Computed values

Task: estimate the DFT (r2SCAN) result for orthorhombic Cu12Sn3Sb (space group Pmm2, No. 25) (under biaxial strain of +0.75% in the (001) plane).
Answer: V/N 14 A^3/atom

Q: What does DFT (PBE) give for orthorhombic ScNiP (space group Pnma, No. 62)?
A: The V/N is 14 A^3/atom.

When unstrained LiF (Fm-3m) is measured, the volume is 8.17 Å³/atom (diffraction).
Task: estimate the DFT (PBEsol) result for LiF (space group Fm-3m) (+1.6% uniaxial strain along [001]).
Answer: V/N 8 A^3/atom

Task: estimate the DFT (PBEsol) result for orthorhombic TaNb2C3 (space group Immm, No. 71).
Answer: V/N 11 A^3/atom

Task: estimate the DFT (PBE) result for orthorhombic In3Sn (space group Cmmm, No. 65) (under biaxial strain of +0.75% in the (010) plane).
Answer: V/N 28 A^3/atom

Task: estimate the DFT (PBE) result for orthorhombic Sc5InN6 (space group Cmmm, No. 65) (under biaxial strain of +2% in the (100) plane).
Answer: V/N 12 A^3/atom

As measured, ZnTe (F-43m) has a volume of 28.08 Å³/atom (diffraction).
Task: estimate the DFT (PBE) result for ZnTe (space group F-43m).
Answer: V/N 30 A^3/atom

Task: estimate the DFT (PBE) result for tetragonal Mg4ZnSe5 (space group I4/m, No. 87).
Answer: V/N 21 A^3/atom